Mn<sub>5</sub>Co<sub>2</sub> (R-3m), (01-12) slab by r²SCAN → surface energy γ 2.0 J/m2
NaMoO<sub>3</sub>F (P2<sub>1</sub>/m) by HSE → calculated VBM–CBM gap 4.8 eV
Sc<sub>4</sub>SiS<sub>2</sub> (Pnma), without spin polarization by r²SCAN → average volume per atom 19 Å^3/atom
Sc<sub>5</sub>AlSe<sub>4</sub> (I4/m), compare: mixture by BEEF-vdW → energy of formation ΔE<sub>f</sub> at the BEEF-vdW level -1.298 eV/atom, σ(ΔE<sub>f</sub>) over the BEEF-vdW ensemble 0.152 eV/atom, ensemble uncertainty of the reaction energy for formation from the competing phases 36 meV atom⁻¹, fraction of ensemble samples in which its formation from the competing phases is energetically favourable 4 %
Hf<sub>3</sub>GaN (Cmcm) by r²SCAN → magnetization M 0.0 Bohr magnetons per atom
Hf<sub>2</sub>VC<sub>3</sub> (Immm) by r²SCAN → crystallographic density D<sub>x</sub> 10.84 g/cm3, energy above the convex hull of competing phases 147 meV atom⁻¹, cohesive energy of the solid 7.49 eV/atom, DOS(E<sub>F</sub>) 0.35 per eV per atom
Heusler Co<sub>2</sub>MnSb (Fm-3m) by r²SCAN+DMFT at 600 K with a fixed double counting, paramagnetic → DMFT gap in the paramagnetic phase 0.0 eV, largest DMFT instantaneous local moment m<sub>inst</sub> along the spin quantisation axis 3.70 Bohr magnetons, largest persistent on-site moment along one axis in the paramagnetic DMFT solution 3.60 Bohr magnetons
Fe<sub>2</sub>Pt (I4/mmm), (103) slab by r²SCAN → work function φ 4.8 eV
Zr3Al3C5 (P63/mmc) by r²SCAN → shear modulus G 165.6 GPa, Young's modulus 392 GPa; vs expt.: shear modulus = 157 GPa (ceramic), Young's modulus = 374 GPa (ceramic)
Sc2O3 (R-3c) by derived from VASP (r²SCAN) and from the RPA on formation and cohesion (on r²SCAN's orbitals) → absolute deviation of the functional's formation energy E<sub>f</sub> from the RPA value 0.009 eV/atom
TiV2C2 (R-3m), (0001) surface by r²SCAN → work function φ 4.7 eV
Ta5Ge3 (I4/mcm) by r²SCAN → crystallographic density D<sub>x</sub> 14.12 g/cm3, energy above the convex hull of competing phases -52 meV atom⁻¹, cohesive energy of the solid 6.85 eV/atom, DOS(E<sub>F</sub>) 0.38 per eV per atom
Fe<sub>3</sub>NiSi (P2<sub>1</sub>3), (110) slab by r²SCAN → surface energy γ 2.2 J/m2
Y<sub>3</sub>Co<sub>4</sub> (Immm) by r²SCAN → shear modulus G 38 GPa, Young's modulus 98 GPa
NiGeO<sub>2</sub> (P2<sub>1</sub>) by r²SCAN+U (remark: not an altermagnet) → degree of spin polarisation of a current flowing in the best direction 0.00 %, maximal altermagnetic spin-splitting energy 0.00 eV, average AM spin splitting 0.000 eV
Mn<sub>3</sub>Fe<sub>26</sub> (R3m) by r²SCAN → magnetization M 2.0 Bohr magnetons per atom
Co<sub>2</sub>MnSn (F-43m) by r²SCAN → average volume per atom 14 Å^3/atom; vs expt.: Co2MnSn (Fm-3m): volume = 13.57 Å³/atom (diffraction)
NaLiCdO<sub>2</sub> (P3m1) by AFQMC on cohesion (against r²SCAN) → change in cohesive energy on going from DFT to auxiliary-field QMC 0.01 eV/atom
MnGa<sub>2</sub> (P4/mmm) by r²SCAN+DMFT at 600 K with a fixed double counting → spectral weight on magnetic ions normalised to the total at the poorer edge of the DMFT energy gap, assigned 0 if there is no gap or a broad band sets it 0.00 %, mean persistent Mn moment (DMFT) 2.53 Bohr magnetons
half-Heusler MnNiSb (F-43m) by r²SCAN → formation enthalpy -0.4 eV/atom
Ba<sub>3</sub>(AsO<sub>4</sub>)<sub>2</sub> (R-3m) by the RPA on formation and cohesion (on r²SCAN's orbitals) → E<sub>coh</sub> (RPA) 4.98 eV/atom, RPA-calculated E<sub>form</sub> -2.62 eV/atom; vs expt.: formation enthalpy = -3421.7 kJ/mol (298.15 K)
Mn3FeS6 (R-3) by the RPA on a reaction (on r²SCAN's orbitals, with some energies from r²SCAN) (remark: from its rivals) → RPA average voltage vs. Li down to 0.05 V 1.66 V
Nd<sub>2</sub>MoTe<sub>4</sub>O<sub>14</sub> (P-1) by HSE (remark: 4f levels left out) → calculated direct gap E<sub>g</sub>^dir 4.55 eV
half-Heusler ZrPdGe by HSE → magnetization M 0.0 Bohr magnetons per atom
Li<sub>5</sub>Zr<sub>3</sub>Se<sub>8</sub> (R-3m) by r²SCAN+rVV10 → average volume per atom 20 Å^3/atom
FeNiPt<sub>2</sub> (P4/mmm) by r²SCAN → maximum on-site magnetic moment 3.48 Bohr magnetons, μ<sub>0M</sub> 1.11 T, magnitude of the spin polarisation P at the Fermi energy 52 %
TmFeO3 (Pnma) by r²SCAN+U → average volume per atom 11 Å^3/atom; vs expt.: volume = 11.10 Å³/atom (diffraction)
ZrSeS (P3m1), carriers: electrons by HSE → smallest principal electron effective mass (HSE06) 0.50 m0, HSE06 electron effective mass along the heaviest direction 2.12 m0, assured conduction-band density of states effective mass at the HSE06 level 2.06 m0, electron complexity factor (HSE06) 5.4, assured Fermi surface complexity factor for electrons from HSE06 5.4, minimum vertical separation between the two lowest conduction bands near the CBM (HSE06) 2.27 eV
Rb<sub>2</sub>KMg<sub>3</sub>H<sub>9</sub> (P6<sub>3</sub>/mmc) by r²SCAN → formation enthalpy -0.3 eV/atom
Sc<sub>2</sub>SiTe (R-3m) by HSE → calculated VBM–CBM gap 0.0 eV
Gd<sub>2</sub>PtGe<sub>2</sub> (C2/m), u: 4.0, double counting: fixed, bands: pbesol, kelvin: 600 by PBEsol+DMFT at 600 K with U = 4 eV and a fixed double counting → spectral weight on magnetic ions normalised to the total at the poorer edge of the DMFT energy gap, assigned 0 if there is no gap or a broad band sets it 0.00 %
YSb<sub>3</sub>S<sub>6</sub> (P2<sub>1</sub>/m) by r²SCAN → formation enthalpy -0.8 eV/atom